We ran DFT-PBEsol on rhombohedral In3Ga2Al2Sb7 (indium gallium aluminum antimonide) (R3m, #160) and found that its atomic volume is 31.3 A^3/atom.

When tetragonal Cu2HgSiSe4 (I-42m, #121) is calculated with DFT-PBEsol, the atomic volume is 22.0 A^3/atom.

When hexagonal LaInO3 (lanthanum indium oxide) (P63/mmc, #194) (-3% uniaxial deformation along [11-20]) is calculated with DFT-r2SCAN, the atomic volume is 15.6 A^3/atom. Measurements on unstrained LaInO3 (Pnma) find a volume of 13.97 Å³/atom (295 K, diffraction).

We ran DFT-r2SCAN on In4Sb3Bi (P-43m) (+4.5% biaxial strain in the (001) plane) and found that its atomic volume is 37.4 A^3/atom.

When tetragonal CaScSe2 (calcium scandium selenide) (P4/mmm, #123) is calculated with DFT (LDA), the atomic volume is 21.3 A^3/atom.

When Mg3SnO (Pm-3m) is calculated with DFT-r2SCAN, the atomic volume is 16.4 A^3/atom.

We ran PET-OMAD-S (machine-learned potential) on cubic intermetallic ZrIr2Zn (Fm-3m, #225) and found that its atomic volume is 15.4 A^3/atom.

We ran MACE-MPA-0 (machine-learned potential) on rhombohedral SrSb2Sc2O7 (R32, #155) and found that its atomic volume is 19.7 A^3/atom.